formula & symmetry & case & functional & result & expt. \\
\hline
Ge$_5$Si & I$\bar{4}$m2 & +0.8% biaxial strain parallel to (001) & HSE06 hybrid DFT & lattice constant a 4.011 Å; lattice constant c 16.81 Å; density 4.804 g/cm³; mean distance to the nearest neighbour 2.440 Å; shortest distance from Ge to its first shell of neighbours 2.423 Å; longest distance from Ge to its first shell of neighbours 2.460 Å & - \\
Cd4SeTe3 & P-4m2 & - & r2SCAN meta-GGA & lattice constant a 4.572 Å; lattice constant c 12.85 Å; density 5.637 g/cm³; mean distance to the nearest neighbour 2.778 Å & - \\
2H-tungsten disulfide & P6$_3$/mmc & - & r2SCAN+D3(BJ) & lattice constant a 3.169 Å; lattice constant c 12.40 Å; density 7.640 g/cm³; mean distance to the nearest neighbour 2.405 Å; shortest distance from W to its first shell of neighbours 2.405 Å; longest distance from W to its first shell of neighbours 2.405 Å & a = 3.154 Å (2H), density 7.5 g/cm³ (C7) \\
V$_5$Ni & P2/m & +1% biaxial strain parallel to (001) & r2SCAN meta-GGA & lattice constant a 3.026 Å; lattice constant b 4.222 Å; lattice constant c 6.201 Å; density 6.772 g/cm³; mean distance to the nearest neighbour 2.497 Å; shortest distance from Ni to its first shell of neighbours 2.497 Å & - \\
TiRh$_2$Ni & P4/mmm & - & r2SCAN meta-GGA & lattice constant a 3.829 Å; lattice constant c 3.584 Å; density 9.873 g/cm³; mean distance to the nearest neighbour 2.622 Å & - \\
zircon-type lutetium phosphate & I4$_1$/amd & pressurized to 6 GPa & r2SCAN meta-GGA & lattice constant a 6.703 Å; lattice constant c 5.915 Å; density 6.747 g/cm³; mean distance to the nearest neighbour 1.647 Å; mean distance from the P site to its 4 nearest neighbours 1.532 Å & LuPO4 (I41/amd) at ambient pressure: density 6.5 g/cm³ (single crystal, Ce-activated); LuPO4 (zircon, I41/amd) at ambient pressure: a = 6.79, c = 5.956 Å (298 K, powder XRD Rietveld) \\
VRhIn & P4/nmm & - & r2SCAN meta-GGA & lattice constant a 2.988 Å; lattice constant c 11.03 Å; density 9.057 g/cm³; mean distance to the nearest neighbour 2.659 Å; mean distance from In to its 14 nearest neighbours 3.203 Å & - \\
In$_4$AlPAs$_4$ & Imm2 & +2% [100] uniaxial strain & HSE06 hybrid DFT & lattice constant a 4.309 Å; lattice constant b 4.224 Å; lattice constant c 29.62 Å; density 5.033 g/cm³; mean distance to the nearest neighbour 2.574 Å; shortest distance from As to its first shell of neighbours 2.496 Å & - \\
SrHfV$_2$O$_8$ & C2/m & +1.5% [001] uniaxial strain & r2SCAN meta-GGA & lattice constant a 8.700 Å; lattice constant b 5.708 Å; lattice constant c 7.454 Å; density 4.451 g/cm³; mean distance to the nearest neighbour 1.801 Å; shortest distance from O to its first shell of neighbours 1.647 Å & - \\
InSbF$_6$ & C2/m & - & r2SCAN meta-GGA & lattice constant a 10.03 Å; lattice constant b 6.041 Å; lattice constant c 5.791 Å; density 4.054 g/cm³; mean distance to the nearest neighbour 2.096 Å; β of the conventional cell 125.1 ° & - \\
ZnPbP2 & I-42d & +3% biaxial strain in the (001) plane & r2SCAN meta-GGA & lattice constant a 5.912 Å; lattice constant c 11.25 Å; density 5.651 g/cm³; mean distance to the nearest neighbour 2.466 Å; shortest distance from Pb to its first shell of neighbours 2.642 Å; longest distance from Pb to its first shell of neighbours 2.642 Å & - \\
YScAl$_2$N$_4$ & C2/m & +1.2% biaxial strain parallel to (010) & r2SCAN meta-GGA & lattice constant a 10.30 Å; lattice constant b 3.067 Å; lattice constant c 5.598 Å; density 4.636 g/cm³; mean distance to the nearest neighbour 2.106 Å; shortest distance from N to its first shell of neighbours 2.045 Å & - \\
Nb$_3$Au$_2$ & I4/mmm & -2.4% biaxial strain parallel to (001) & r2SCAN meta-GGA & lattice constant a 3.320 Å; lattice constant c 15.70 Å; density 12.91 g/cm³; mean distance to the nearest neighbour 2.816 Å; shortest distance from Nb to its first shell of neighbours 2.813 Å; longest distance from Nb to its first shell of neighbours 3.320 Å & unstrained Nb3Au2 (I4/mmm): a = 3.38, c = 15.18 Å (diffraction) \\
Sb$_2$Se$_2$Te & R$\bar{3}$m & -2% [0001] uniaxial strain & rev-vdW-DF2 & lattice constant a 4.180 Å; lattice constant c 28.41 Å; density 6.133 g/cm³; mean distance to the nearest neighbour 2.906 Å; shortest distance from Sb to its first shell of neighbours 2.841 Å; longest distance from Sb to its first shell of neighbours 3.164 Å & unstrained Sb2Se2Te (tetradymite type, R-3m): a = 4.115 Å \\
beryllium telluride & P$\bar{3}$m1 & - & r2SCAN+D3(BJ) & lattice constant a 3.943 Å; lattice constant c 6.967 Å; density 4.837 g/cm³; mean distance to the nearest neighbour 2.450 Å & BeTe (F-43m): density 5.09 g/cm³ \\
lithium fluoride & P6$_3$/mmc & - & r2SCAN meta-GGA & lattice constant a 3.280 Å; lattice constant c 4.000 Å; density 2.312 g/cm³; mean distance to the nearest neighbour 1.894 Å & LiF (Fm-3m): density 2.63 g/cm³ (theoretical density) \\